Sn₄Si₇C (space group Pm) was studied in MS-B86bl, where its D(E) averaged from about 0.4 eV below to about 0.4 eV above EF equals 0.126 states/eV per atom.
TeAsCl (space group C2/m) was studied in MGGAC, where its effective mass of electrons equals 0.34 m0.
Within LDA, InS (indium monosulfide) (space group P3̄m1) is found to have an incompressibility of 35 GPa.
Ni2Te (space group P63/mmc) was studied in r²SCAN, where its D(E) averaged from about 0.2 eV below to about 0.2 eV above EF equals 0.753 states/eV per atom, its Hill shear modulus equals 29.40 GPa, its aggregate Young's modulus Y (VRH) equals 81.73 GPa, its elastic modulus C11 equals 165.7 GPa, its elastic modulus C12 equals 136.1 GPa and its elastic modulus C13 equals 92.28 GPa.
Cr2Co3Sn2 (space group R3m) was studied in PBEsol+DMFT, where its maximum long-time d-shell magnetic moment in the paramagnetic phase equals 3.308 μ_B and its maximum short-time (τ = 0) d-shell moment equals 3.609 μ_B.
Within GLLB-SC, Ba₄As₂S (space group Fd3̄m) is found to have a computed band gap of 2.6 eV.
Within MS-PBEl, Al₆Ga₂N₄Sb₃As (space group Cm) (remark: doubtful: it includes the strain energy of another functional's geometry) is found to have a ΔHf of -0.3 eV/atom.
Fe5Co3B8 (space group Cm) was studied in r²SCAN (remark: doubtful), where its ΔHf equals -0.2 eV/atom.
RhSrBaGe (space group R3m) was studied in PBEsol, where its D(E) averaged from about 0.2 eV below to about 0.2 eV above EF equals 1.015 states/eV per atom and its ⟨vF⟩ equals 2.580 10⁵ m/s.
Sn₂Cr (space group P6₂22) (-1.5% (0001) biaxial strain) was studied in HSE06, where its computed band gap equals 0.0 eV.
C6H3Cl3 (space group C2/c) (-2.4% biaxial strain in the (001) plane, other dimensions held) was studied in G0W0+BSE, where its electron–hole binding energy of the lowest direct excitonic state equals 1.714 eV and its refractive index n at 589 nm with electron-hole interaction equals 1.788.
Experimentally, Y6FeSb2 (P-62m) has a = 8.158, c = 4.193 Å (diffraction). Y6FeSb2 (space group P-62m) was studied in PBEsol, where its a-axis lattice constant equals 8.118 angstrom, its lattice parameter c equals 4.079 angstrom, its D_calc equals 5.940 g/cm^3 and its mean nearest-neighbour (NN) spacing equals 3.018 angstrom.
VTiO₃ (space group R3c) was studied in LDA (remark: not the ground state; doubtful: it includes the strain energy of another functional's geometry), where its ΔHf equals -2.9 eV/atom.
Within PBEsol, RbLiSe (space group P4/nmm) (-2.4% uniaxial strain along [100]) is found to have a strain energy of 1.998 meV atom⁻¹ and a uniaxial normal stress (compression negative) of -1.006 GPa.
Within rev-vdW-DF2, VSn3Se8 (space group P-3m1) (-0.75% biaxial strain in the (0001) plane) is found to have a D(E) averaged from about 0.4 eV below to about 0.4 eV above EF of 0.337 states/eV per atom, a spin polarization near the Fermi level of 59.42 %, a largest local spin magnetic moment μ_spin of 1.431 μ_B, a strain energy of 0.991 meV atom⁻¹ and a direction-averaged in-plane stress σip (positive for tension) of -0.813 GPa.
Within HSE06, Ga₂ScAg₃Se₆ (space group I4̄) is found to have a cell volume per atom of 26 Å³/atom.
In experiments on unstrained NaFeF3 (Pnma), the ordered moment is 4.246 μB (for Fe, 2 K, neutron powder diffraction). NaFeF₃ (sodium iron trifluoride) (space group Cmcm) (+2% uniaxial deformation along [010]) was studied in WC, where its D(E) averaged from about 0.2 eV below to about 0.2 eV above EF equals 0.582 states/eV per atom, its spin polarization near the Fermi level equals -100 % and its largest local spin magnetic moment μ_spin equals 3.394 μ_B.
CaBaO₂ (space group P4/nmm) was studied in PET-OMat-S (machine-learned potential), where its cell volume per atom equals 19 Å³/atom.
Co₂Ti₅ (space group C2/c) (+2% uniaxial deformation along [010]) was studied in HSE12s, where its computed band gap equals 0.0 eV.
Zn₂TlRbP₂ (space group P3̄m1) was studied in PET-OMat-S (machine-learned potential), where its lowest Γ-point phonon frequency excluding acoustic modes (imaginary reported as negative) equals 29.85 1/cm.
In the lab, SrC2 (I4/mmm) shows a formation enthalpy of -75 kJ/mol (298 K). SrC₂ (strontium carbide) (space group P1̄) (initial space group P1̄, form 2) was studied in MACE-MPA-0+D3(BJ) (machine-learned potential), where its ΔHf equals 0.0 eV/atom.
Au2AlBSe4 (space group I-4) (on the lattice of Ag2AlBSe4) was studied in r²SCAN+D3(BJ), where its harmonic mean of the directional hole effective masses equals 0.687 m0.
Al₈Ni₂PtIrCo₄ (space group Fmm2) was studied in PBEsol, where its net spin moment equals 0.1 μB/atom.
B5P2As2Sb (space group R3m) was studied in PET-OMAD-S (machine-learned potential) (remark: without LO-TO splitting), where its highest phonon wavenumber at q = 0 (without LO–TO splitting) equals 775 1/cm.